Calculated properties

CrN in I4/mmm, -3% uniaxial strain along [100] by DFT-r2SCAN → volume 8.8 Å³/atom; vs measured: unstrained CrN (Fm-3m): volume = 8.92 Å³/atom (diffraction)
NiIr3Ga4 in Im-3m, no. 229 by PET-OMat-S (machine-learned potential) → volume 14.0 Å³/atom
CuBiW2O8 in P1, no. 1, at 10 GPa by DFT-PBEsol → volume 11.3 Å³/atom; vs measured: CuBiW2O8 (P1) at ambient pressure: volume = 13.12 Å³/atom (diffraction)
V5Cr3 in P4/mmm, no. 123, +2% uniaxial strain along [110] by PET-OMat-S (machine-learned potential) → volume 12.7 Å³/atom
IrMoO5 in Amm2, no. 38, at 2 GPa by SevenNet-0 (machine-learned potential) → volume 13.6 Å³/atom
NiAs-type niobium monosulfide, +3% uniaxial strain along [1-100] by DFT-HSE06 → volume 15.4 Å³/atom; vs measured: unstrained NbS (P63/mmc): volume = 15.42 Å³/atom (diffraction)
SrI2 (strontium iodide) in R-3m, no. 166 by r²SCAN+D3(BJ) → volume 45.9 Å³/atom; vs measured: SrI2 (Pbca): volume = 41.18 Å³/atom (diffraction)
Ru7Pt in Fmm2, no. 42, +1% uniaxial strain along [010] by PET-MAD-S 1.6 (machine-learned potential) → volume 13.8 Å³/atom
Lu2SbO2 in I4/mmm, no. 139 by DFT-PBEsol → volume 18.1 Å³/atom
B2 barium sulfide, at 3 GPa by DFT-r2SCAN → volume 26.7 Å³/atom; vs measured: BaS (Fm-3m) at ambient pressure: volume = 32.58 Å³/atom (diffraction)
MgSc3O in Cmmm, no. 65 by SevenNet-0 (machine-learned potential) → volume 17.5 Å³/atom
SrHfPb2O6 in F-43m, no. 216 by DFT-r2SCAN → volume 14.5 Å³/atom
TiWRu3Co2Ni in I2_12_12_1, no. 24, at 2 GPa by MACE-MPA-0 (machine-learned potential) → volume 13.0 Å³/atom
B19 WIr, +1.2% uniaxial strain along [001] by r²SCAN+D3(BJ) → volume 14.8 Å³/atom; vs measured: unstrained WIr (Pmma): volume = 14.78 Å³/atom (diffraction)
Sc4ZrFe5 in P4/mmm, no. 123, at 2 GPa by r²SCAN+rVV10 (remark: doubtful: the cell's symmetry or starting geometry may have kept it from a lower structure) → volume 16.3 Å³/atom
Ta2GaC MAX phase, +1.5% uniaxial strain along [1-100] by DFT-r2SCAN → volume 14.3 Å³/atom